First-principles data

Calculations on rocksalt lead telluride (space group Fm-3m) with HSE06@PBE yield a computed band gap of 1.12 eV. In the lab, it shows a band gap of 0.19 eV (rock salt, 4 K, earlier experiment).

With PBE, we obtain for F substituting for O (site 2 of 3) in MnAlO3 (space group P-1) (1 in 18) a net spin moment of the cell of 1 μB and a largest spin moment on one atom of 3.788 μB.